DFT results

ZnZr$_{5}$ (space group P4/mmm) was studied in HISS, where its average volume per atom equals 22.2 Å³/atom.

Within SevenNet-l3i5 (machine-learned potential), Ti4C2GeSn (space group P-6m2) (remark: without LO-TO splitting) is found to have a highest-frequency Γ mode without LO–TO splitting of 541 cm^-1.

Within PBEsol, Al$_{2}$RuTi (space group F-43m) is found to have an incompressibility of 172 GPa.

HfZnSb (space group P4/nmm) was studied in PET-OMat-S (machine-learned potential), where its VRH shear modulus G equals 34.67 GPa, its polycrystalline Young's modulus (Hill) equals 90.61 GPa, its C$_{11}$ equals 97.16 GPa, its C$_{12}$ equals 62.53 GPa, its C$_{13}$ equals 56.81 GPa and its C$_{33}$ equals 175.4 GPa.

PbSr$_{2}$O$_{4}$ (space group Pbam) was studied in evGW0@r2SCAN, where its calculated band gap equals 2.78 eV. When it is measured, the band gap is 1.75 eV (orthorhombic Pbam, powder, 300 K, UV-Vis diffuse reflectance).

InAgSr (space group Imm2) (-2.25% isotropic strain within the (001) plane) was studied in HSE06, where its calculated band gap equals 0.00 eV.

Within HSE06, ScCdPd4 (space group F-43m) is found to have a mean density of states in a window of roughly ±0.2 eV centred on E$_{F}$ of 0.343 states/eV per atom, a VRH shear modulus G of 49.78 GPa, a polycrystalline Young's modulus (Hill) of 133.2 GPa, a C$_{11}$ of 187.8 GPa, a C$_{12}$ of 111.1 GPa and a C$_{44}$ of 59.26 GPa.

Hg$_{3}$BeTe$_{4}$ (space group I-42m) was studied in HSE06, where its average volume per atom equals 31.4 Å³/atom.